Si7C in Pm, on the lattice of Ge7C by MACE-MPA-0 (machine-learned potential) (remark: without LO-TO splitting) -> top optical phonon 462 cm-1
rhombohedral SrBi$_2$ZrO$_6$ in R3, rhombohedral, at 4 GPa by r2SCAN meta-GGA -> lowest optical phonon at the zone centre (negative if imaginary) 83.50 cm⁻¹, mean electronic relative permittivity 5.284, long-wavelength refractive index (mean over directions) 2.299, birefringence (extraordinary less ordinary index) -0.091
rhombohedral Ag$_3$AuSe$_2$ in R32, rhombohedral by PET-OMat-S (machine-learned potential) -> elastic constant C44 1.30 GPa, Poisson's ratio (Hill average) 0.434
KTaO3 in R-3 by DSH -> calculated smallest direct gap 7.848 eV; vs observed: KTaO3 (Pm-3m): smallest direct gap 4.15 eV (295 K, spectroscopic ellipsometry)
rhombohedral Cs$_3$Na$_3$As$_2$ in R-3m, rhombohedral by r2SCAN meta-GGA -> mean electron mass 0.18 m_e
cubic Pt$_7$Pd in Fm-3m, cubic by r2SCAN meta-GGA (remark: doubtful) -> density of states within about 0.2 eV of the Fermi level 1.813 states/eV per atom
tetragonal HfFeGa$_5$ in P4/mmm, tetragonal, -3.6% uniaxial deformation along [100], cell otherwise fixed by DFT (PBEsol) -> lowest optical phonon at the zone centre (negative if imaginary) 99.10 cm⁻¹
BaCa3O4 in Pm-3m by DFT (PBEsol) -> volume 15.9 Å³/atom
orthorhombic MnFeIrSn in Pmmm, orthorhombic by MS-B86bl -> volume 14.8 Å³/atom
K2BrI in R-3m by HSE06 hybrid DFT -> density 2.874 g/cm³, mean distance to the nearest neighbour 3.416 Å, lattice constant a 4.875 Å, lattice constant c 24.00 Å, mean distance from the K site to its 6 nearest neighbours 3.454 Å
monoclinic Cu$_2$SnO$_2$ in C2/c, monoclinic by DFT (PBEsol) -> transverse speed of sound in a polycrystal 1.954 km/s, elastic Debye temperature 274.6 K
cubic HfOsIrAl in F-43m, cubic by TPSS -> calculated smallest direct gap 0.472 eV